Simulation summary

Task: estimate the r2SCAN+D4 result for PaPo2 in P-3m1.
Answer: largest atomic moment 1.06 μB, magnetisation 0.00 T and lead of parallel spins over the best other order -1 meV per magnetic atom

Q: What does r2SCAN give for Pd2Mn in Pnma, no. 62?
A: The largest atomic moment is 4.16 μB, the magnetisation is 0.00 T, the size of the spin polarisation at Fermi level is 0.00 % and the lead of parallel spins over the best other order is -87 meV per magnetic atom.
As measured, Pd2Mn (Pnma) has an ordered moment of 4 μB (orthorhombic, powder, for Mn, sample with 32 at% Mn, neutron diffraction).

Q: What does r2SCAN+U give for Ni(BF4)F in P4/n?
A: The largest atomic moment is 1.74 μB, the magnetisation is 0.00 T and the lead of parallel spins over the best other order is -26 meV per magnetic atom.

Task: estimate the HSE06 result for La7Ti8Sb8O48Te in P1, no. 1 (remark: the magnetic order is undecided).
Answer: largest atomic moment 0.65 μB and magnetisation 0.01 T

Q: What does r2SCAN give for Chevrel-phase Mo6US8 (remark: the magnetic order is undecided)?
A: The largest atomic moment is 2.40 μB, the magnetisation is 0.09 T, the size of the spin polarisation at Fermi level is 48 % and the lead of parallel spins over the best other order is -4 meV per magnetic atom.

Task: estimate the r2SCAN result for Al2Ru2Nd2B in I4/mmm, no. 139 (remark: 4f moments left out).
Answer: largest atomic moment 0.12 μB, magnetisation 0.09 T and size of the spin polarisation at Fermi level 36 %

Q: What does r2SCAN+rVV10 give for MnGeO4 in Cmmm, no. 65?
A: The largest atomic moment is 2.45 μB, the magnetisation is 0.00 T and the lead of parallel spins over the best other order is -11 meV per magnetic atom.

Q: What does r2SCAN give for CoNi6Pb in P4/nmm (remark: the magnetic order is undecided)?
A: The largest atomic moment is 1.99 μB, the magnetisation is 0.64 T, the size of the spin polarisation at Fermi level is 71 % and the lead of parallel spins over the best other order is 0.0 meV per magnetic atom.

Task: estimate the r2SCAN result for ZnBa4O in Cmcm, no. 63.
Answer: largest atomic moment 0.25 μB, magnetisation 0.00 T and size of the spin polarisation at Fermi level 0.00 %

Task: estimate the r2SCAN result for Ge3Ru2O10 in Cmmm, no. 65.
Answer: largest atomic moment 0.89 μB, magnetisation 0.00 T and size of the spin polarisation at Fermi level 5 %

Q: What does r2SCAN+U give for MnNi5O6 in P3112, no. 151 (remark: the magnetic order is undecided)?
A: The largest atomic moment is 4.18 μB, the magnetisation is 0.31 T and the lead of parallel spins over the best other order is -96 meV per magnetic atom.

Q: What does r2SCAN give for AlFe3ZrSc in P63mc, no. 186?
A: The largest atomic moment is 2.41 μB, the magnetisation is 0.00 T, the size of the spin polarisation at Fermi level is 0.00 % and the lead of parallel spins over the best other order is -43 meV per magnetic atom.

Q: What does r2SCAN+rVV10 give for Cm3TaO7 in Cmcm, no. 63?
A: The largest atomic moment is 6.42 μB, the magnetisation is 0.00 T and the lead of parallel spins over the best other order is -22 meV per magnetic atom.

Q: What does r2SCAN+U+rVV10 give for NiReAsO7 in P-3?
A: The largest atomic moment is 1.71 μB, the magnetisation is 0.00 T and the lead of parallel spins over the best other order is -2 meV per magnetic atom.

Q: What does r2SCAN+rVV10 give for KBa6TiRu4O18 in P-3m1 (remark: the magnetic order is undecided)?
A: The largest atomic moment is 1.30 μB, the magnetisation is 0.00 T, the size of the spin polarisation at Fermi level is 0.00 % and the lead of parallel spins over the best other order is -150 meV per magnetic atom.

Q: What does r2SCAN give for Fe16Rb4GeTe19 in C2, no. 5?
A: The largest atomic moment is 3.26 μB, the magnetisation is 0.00 T and the lead of parallel spins over the best other order is -161 meV per magnetic atom.

Q: What does r2SCAN0 give for PdCa16Cs15I16Br32 in Cm, no. 8 (remark: the magnetic order is undecided)?
A: The largest atomic moment is 0.76 μB and the magnetisation is 0.00 T.

Task: estimate the PBEsol result for WMn2B4 in Immm.
Answer: largest atomic moment 1.58 μB, magnetisation 0.67 T, size of the spin polarisation at Fermi level 38 % and lead of parallel spins over the best other order 27 meV per magnetic atom

Task: estimate the r2SCAN result for Mn3Li5N3 in P-62m, no. 189.
Answer: largest atomic moment 3.13 μB, magnetisation 0.00 T, size of the spin polarisation at Fermi level 0.00 % and lead of parallel spins over the best other order -241 meV per magnetic atom

Q: What does r2SCAN give for Co2MnNbSb2 in I-42d, no. 122?
A: The largest atomic moment is 3.94 μB, the magnetisation is 0.45 T, the size of the spin polarisation at Fermi level is 100 % and the lead of parallel spins over the best other order is 59 meV per magnetic atom.

Q: What does r2SCAN+rVV10 give for gadolinium(II) oxide in P3m1, no. 156 (remark: the magnetic order is undecided)?
A: The largest atomic moment is 7.68 μB, the magnetisation is 0.18 T, the size of the spin polarisation at Fermi level is 8 % and the lead of parallel spins over the best other order is -7 meV per magnetic atom.

Q: What does r2SCAN give for AlCo6W in Fm-3m, no. 225?
A: The largest atomic moment is 1.40 μB, the magnetisation is 0.00 T, the size of the spin polarisation at Fermi level is 0.00 % and the lead of parallel spins over the best other order is -7 meV per magnetic atom.

Task: estimate the HSE06 result for Sc4Ni5Mg10O21 in C2/m, no. 12.
Answer: largest atomic moment 1.69 μB and magnetisation 0.00 T

Q: What does r2SCAN give for KMnAs4 in C2?
A: The largest atomic moment is 3.84 μB, the magnetisation is 0.00 T and the lead of parallel spins over the best other order is -67 meV per magnetic atom.

Q: What does r2SCAN+rVV10 give for CoCdS2 in R-3m, no. 166 (remark: the magnetic order is undecided)?
A: The largest atomic moment is 2.44 μB and the magnetisation is 0.00 T.

Task: estimate the r2SCAN+U result for Ruddlesden-Popper Fe2Sr3O7 (remark: the magnetic order is undecided).
Answer: largest atomic moment 3.48 μB, magnetisation 0.62 T, size of the spin polarisation at Fermi level 100 % and lead of parallel spins over the best other order 1.5 meV per magnetic atom
Experiment gives it an ordered moment of 3.58 μB (for Fe, give or take 0.11, the in-plane moment of an elliptical helix, smaller along c, at 10 K, by neutron diffraction, on a single crystal).

Task: estimate the r2SCAN+U+rVV10 result for nickel(II) dichromate in R-3, no. 148 (remark: the magnetic order is undecided).
Answer: largest atomic moment 1.66 μB, magnetisation 0.16 T and lead of parallel spins over the best other order -0.2 meV per magnetic atom

Task: estimate the r2SCAN result for SnLa3N in R-3m, no. 166 (remark: the magnetic order is undecided).
Answer: largest atomic moment 0.06 μB, magnetisation 0.04 T and size of the spin polarisation at Fermi level 3 %

Q: What does r2SCAN give for PuLi2Ge2 in I4/mmm, no. 139?
A: The largest atomic moment is 5.05 μB, the magnetisation is 0.00 T, the size of the spin polarisation at Fermi level is 0.00 % and the lead of parallel spins over the best other order is -50 meV per magnetic atom.

Q: What does r2SCAN+U give for scheelite-type PuGeO4?
A: The largest atomic moment is 3.59 μB, the magnetisation is 0.00 T and the lead of parallel spins over the best other order is -4 meV per magnetic atom.

Task: estimate the HSE06 result for AlGdLi2O4 in I-42m, no. 121 (remark: the magnetic order is undecided).
Answer: largest atomic moment 6.88 μB, magnetisation 0.00 T and lead of parallel spins over the best other order 0.0 meV per magnetic atom

Q: What does r2SCAN+U give for OsNi21O22 in P-1, no. 2?
A: The largest atomic moment is 1.67 μB, the magnetisation is 0.06 T and the lead of parallel spins over the best other order is -100 meV per magnetic atom.